Simulation summary

HCdOF (No. 186) by GW (G0W0 from PBE) => calculated smallest direct gap 4.230 eV
PtCrO<sub>2</sub> (No. 12), uniaxial strain ∥ [001]: +3% by DFT (PBE) => lattice constant a 4.934 Å, lattice constant b 2.930 Å, lattice constant c 6.541 Å, density 10.19 g/cm³, mean distance to the nearest neighbour 2.004 Å, shortest distance from Cr to its first shell of neighbours 1.985 Å
Mo<sub>3</sub>Pt (No. 221) by PW91 => density of states within about 0.2 eV of the Fermi level 0.875 states/eV per atom, shear modulus (Hill average) 114.9 GPa, Young's modulus (Hill average) 300.4 GPa, elastic constant C11 345.9 GPa, elastic constant C12 216.9 GPa, elastic constant C44 169.0 GPa
C (Fd-3m) by hybrid DFT (HSE06) => calculated band gap 5.28 eV; vs measured: band gap = 5.47 eV (diamond, undoped)
Ba2ZrSnO6 (P4/mmm) by rigid-ion Morse (force field) (remark: without LO-TO splitting) => highest zone-center phonon 847 cm⁻¹
MgSnO<sub>2</sub> (No. 6) by rev-vdW-DF2 => volume 15.4 Å³ per atom
NdMn2Si2 (I4/mmm) by DFT (PBEsol) => volume 15.7 Å³ per atom; vs measured: volume = 17.17 Å³/atom (diffraction)
hcp Zr by revTPSS => volume 22.9 Å³ per atom; vs measured: volume = 23.28 Å³/atom (diffraction)
La2TaSbO8 (Cm), -1% biaxial strain in the (010) plane by HSE06+D3(BJ) => calculated smallest direct gap 5.211 eV
Ti<sub>2</sub>TaVS<sub>8</sub> (No. 35) by DFT (PBEsol) => density of states within about 0.4 eV of the Fermi level 0.462 states/eV per atom, spin polarisation near the Fermi level 34.21 %
CdO (Fm-3m) by DFT (PBE) => longitudinal speed of sound in a polycrystal 4.872 km/s, transverse speed of sound in a polycrystal 2.364 km/s, elastic Debye temperature 330.8 K; vs measured: Debye temperature = 255 K (NaCl structure, diffraction, divalent-ion scattering factors, X-ray Debye-Waller factors)
CuAl (No. 227) by MACE-MPA-0 (machine-learned potential) (remark: without LO-TO splitting) => highest zone-center phonon 319 cm⁻¹
ReMn<sub>5</sub>Pt<sub>2</sub> (No. 123) by DFT (PBEsol) (remark: doubtful: it includes the strain energy of another functional's geometry) => formation energy -0.13 eV per atom
Hf2ZrTiSi4 (Pm), -0.8% biaxial strain in the (010) plane by revPBE => density of states within about 0.2 eV of the Fermi level 0.249 states/eV per atom
Si-III by DFT-LDA (remark: doubtful) => lowest optical phonon at the zone centre (negative if imaginary) 147.5 cm⁻¹
Co<sub>2</sub>Ag<sub>2</sub>AlAs (No. 156) by DFT-LDA (remark: doubtful) => largest spin moment on one atom 0.000 μB
PdNi<sub>2</sub> (No. 71), (010)-plane biaxial strain: +1% by DFT (PBEsol) => magnetic moment 0.55 μB per atom
CrNbVN3 (P-62c) by revPBE => calculated band gap 0.00 eV
MoSnS<sub>4</sub>, sheet by BLYP => density of states within about 0.2 eV of the Fermi level 0.377 states/eV per atom
Co2OS (P-4m2), spins alternating (110) planes by DFT (PBE) => calculated band gap 0.00 eV
SnWO<sub>5</sub> (No. 6), uniaxial strain ∥ [001]: +2.4% by DFT (PBE) => volume 14.0 Å³ per atom
Li2TaNbO6 (R-3) by PW91 => hole mass (harmonic mean over directions) 1.727 m_e
ZnHgBr<sub>4</sub>, sheet, biaxial in-plane strain ε = +2.4% by DFT (PBE) => electron affinity 4.97 eV
tetragonal PbTiO<sub>3</sub>, (001)-plane biaxial strain: -3% by PET-OMat-S (machine-learned potential) (remark: doubtful: it relaxed to a cell whose proportions differ from the given one's by over 8%) => volume 13.9 Å³ per atom; vs measured: unstrained PbTiO3 (P4mm): volume = 12.63 Å³/atom (diffraction)